## Co<sub>7</sub>O<sub>12</sub>Pr [Immm]
PBE+U results
volume per atom: 9.4 Å³/atom

## WNbSe2Te2 [P3m1]
rev-vdW-DF2 results
enthalpy of formation: -0.45 eV per atom

## Cd3HgS3Se [Pm], +1.5% uniaxial strain along [001]
PBE+D3 results
harmonic average of the effective mass of holes over crystal directions: 0.213 m_0
strain energy: 0.736 meV/atom
uniaxial stress (+ tensile, − compressive): 0.602 GPa

## Nb<sub>2</sub>Si<sub>4</sub>TiZr [Pmm2]
DFT (r2SCAN) results
remark: doubtful: the k-mesh, or the interpolation on it, may be too coarse
average DOS within approximately ±0.2 eV of the Fermi level: 0.425 states/eV per atom

## CdO<sub>2</sub>Zn [R3m], at 2 GPa
DFT (PBEsol) results
volume per atom: 13.7 Å³/atom

## HfO<sub>4</sub>Si [F-43m], same cell size and shape as TiSiO<sub>4</sub>
DFT (PBE) results
avg. NN distance r<sub>NN</sub>: 1.625 Å
mean Hf-site bond distance (CN = 4): 1.866 Å

## C<sub>4</sub>MoTi<sub>2</sub>Zr [C2/m], biaxially strained by -1.5% in the (001) plane, cell otherwise fixed
rSCAN results
calculated E<sub>g</sub>: 0.00 eV

## BrRb [Fm-3m], same cell size and shape as KBr
PBE0 results
calculated E<sub>g</sub>: 6.47 eV
lab value: unstrained BrRb (rock salt, Fm-3m): band gap 7.2 eV (mostly low-temperature values)

## CdGeN<sub>2</sub> [P3m1], same cell size and shape as ZnGeN<sub>2</sub>
DFT (PBE) results
avg. NN distance r<sub>NN</sub>: 1.862 Å
mean Cd-site bond distance (CN = 4): 2.090 Å

## Pb4SnS2Te3 [C2/m], -0.5% biaxial strain in the (001) plane
PET-OMat-S (machine-learned potential) results
volume per atom: 31.4 Å³/atom

## MoS<sub>4</sub>W, free-standing 2D crystal
DFT (PBE) results
IP: 5.82 eV

## FeNi [R-3m]
DFT (PBEsol) results
net magnetic moment μ: 1.62 μB per atom
lab value: Fe0.5Ni0.5 (alloy, Fm-3m): saturation moment per atom 1.69 μB (experimental value quoted from Swartzendruber et al.)

## O<sub>2</sub>PdZn [Pmna], biaxially strained by +2% in the (010) plane, cell otherwise fixed
HSE06@PBE results
calculated E<sub>g</sub>: 2.60 eV

## GaO<sub>6</sub>TaZr [P4<sub>2</sub>nm], at 7.5 GPa
mBJ results
harmonic average of the effective mass of holes over crystal directions: 2.101 m_0

## beta-NNbO
DFT (PBEsol) results
volume per atom: 10.5 Å³/atom
lab value: volume 10.65 Å³/atom (diffraction)

## AsKLi<sub>2</sub>O<sub>4</sub> [I-42m]
SevenNet-l3i5 (machine-learned potential) results
volume per atom: 13.1 Å³/atom